Calculations on HfTaIn4 (space group P4/mmm) with PBEsol yield a cell volume per atom of 21.8 A^3/atom. Calculations on anatase hafnium(IV) oxide (-1% uniaxial deformation along [001]) with BEEF-vdW yield a cell volume per atom of 14.2 A^3/atom. Measurements on unstrained HfO2 (P21/c) find a volume of 11.53 Å³/atom (diffraction). With GFN1-xTB (tight binding), we obtain for Ga3BP4 (space group R3m, #160) (at 20 gigapascals) a cell volume per atom of 16.9 A^3/atom. Calculations on Mg2Cd5Se7 (space group R3m) with r2SCAN yield a cell volume per atom of 28.1 A^3/atom. Calculations on LaNiGe3 (space group I4mm, #107) with r2SCAN+rVV10 yield a cell volume per atom of 18.6 A^3/atom. With r2SCAN, we obtain for Ba4SSe3 (space group P4/mmm, #123) a cell volume per atom of 35.8 A^3/atom. With PET-MAD-S 1.6 (machine-learned potential), we obtain for epsilon-FeSi (space group P213) (+1% biaxial strain in the (001) plane) a cell volume per atom of 10.8 A^3/atom. Calculations on β-cristobalite aluminium orthophosphate (space group F-43m, #216) with SCAN yield a cell volume per atom of 17.3 A^3/atom. Experiment gives AlPO4 (P3121) a volume of 12.86 Å³/atom (diffraction). With vdW-DF-C09, we obtain for LaH2I (space group R-3m) a cell volume per atom of 20.0 A^3/atom. Calculations on MgCdHg2Se4 (space group I-42m, #121) (-1.6% uniaxial deformation along [100]) with PET-OMAD-S+D3(BJ) (machine-learned potential) yield a cell volume per atom of 27.0 A^3/atom. Calculations on B3P2Sb (space group P3m1, #156) with PET-OMAD-S (machine-learned potential) yield a cell volume per atom of 13.5 A^3/atom. With PET-OMat-S (machine-learned potential), we obtain for TiMo2TaSi4 (space group Pmm2, #25) a cell volume per atom of 15.2 A^3/atom. Calculations on ZrNi4Ag (space group F-43m, #216) (biaxial ε_∥ = +2.4%, (001) plane) with r2SCAN+SOC yield a cell volume per atom of 13.3 A^3/atom. Calculations on Pb5ZnS6 (space group P-3m1, #164) with r2SCAN yield a cell volume per atom of 24.7 A^3/atom. With r2SCAN, we obtain for NaCaMgInBr6 (space group R3, #146) a cell volume per atom of 30.9 A^3/atom. Calculations on BeO (space group F-43m) with LDA yield a cell volume per atom of 6.7 A^3/atom. In the lab, BeO (P63mc) shows a volume of 6.90 Å³/atom (diffraction). With HSE06, we obtain for HfPtZn (space group P-62m) a cell volume per atom of 17.2 A^3/atom. Calculations on titanium nickelide (space group P4/nmm, #129) with HISS yield a cell volume per atom of 13.4 A^3/atom. When TiNi (P21/m) is measured, the volume is 13.68 Å³/atom (diffraction). Calculations on silver thioaluminate (space group P3m1, #156) with PBEsol yield a cell volume per atom of 17.9 A^3/atom. When it is measured, the volume is 18.14 Å³/atom (diffraction). Calculations on NiAs-type IrSn with PET-OMat-S (machine-learned potential) yield a cell volume per atom of 19.9 A^3/atom. In experiments on IrSn (P63/mmc), the volume is 19.05 Å³/atom (diffraction). Calculations on CdZnTe2 (space group I-42d) with MACE-MPA-0 (machine-learned potential) yield a cell volume per atom of 33.1 A^3/atom. Calculations on ReCr5 (space group P2/m, #10) with r2SCAN (remark: doubtful) yield a cell volume per atom of 12.9 A^3/atom. With rVV10, we obtain for ZrTaSeTe3 (space group P3m1, #156) (biaxial ε_∥ = -0.5%, (0001) plane) a cell volume per atom of 28.1 A^3/atom. With HSE06, we obtain for MgHfAuZn (space group F-43m) a cell volume per atom of 18.0 A^3/atom.